Simulation summary

crystal, symmetry, case, theory, remark, result, measured
InB2N3, "P63/mcm, hexagonal", -, rev-vdW-DF2, without LO-TO splitting, highest optical phonon frequency at Γ 1138 cm⁻¹, -
LiCuO, Cmme, -, MACE-MPA-0 (machine-learned potential), -, volume per atom 13.0 Å3/atom, LiCuO (I4/mmm): volume = 11.50 Å³/atom (diffraction)
VTe2, -, "2D form, uniaxial ΔL/L_0 = +0.75% along the in-plane direction orthogonal to a shortest lattice vector", DFT-PBE, -, E_vac − E_F 4.58 eV, -
BaSb2, C2/m, -, DFT-PBEsol, -, Fermi velocity averaged over the Fermi surface 6.295 10⁵ m/s; relative total energy (P21/m phase taken as zero) 95.67 meV/atom, -
KLaTi2O6, "Pmm2, orthorhombic", -, SevenNet-0 (machine-learned potential), -, volume per atom 12.4 Å3/atom, -
MoSeTe, "P-6m2, hexagonal", -, rev-vdW-DF2, -, volume per atom 23.0 Å3/atom, -
Rb2Mg8YLuSb8, C2/m, -, DFT-PBE, -, calculated energy gap 0.28 eV, -
BaZrPb2Se7, Imma, -, DFT (LDA), doubtful: the gap is so narrow that the bands may be crossed or inverted, calculated energy gap 0.12 eV, -
InB3N2P2, "P3m1, trigonal", -, PBE+D3(BJ), -, ΔH_f -0.13 eV atom⁻¹, -
ordered Sc0.5Al0.5N, "Cm, monoclinic", uniaxial strain ε = +3% along [001], PW91, -, average electron effective mass 1.43 mₑ, -
InAg2BiSb2, "R3m, rhombohedral", -, PET-OMat-S (machine-learned potential), -, C11 51.39 GPa; C12 44.08 GPa; C13 42.56 GPa; C33 51.09 GPa; C44 3.52 GPa, -
Ba2LaNbO6, "C2/m, monoclinic", -, SevenNet-l3i5 (machine-learned potential), -, ΔH_f -2.98 eV atom⁻¹, -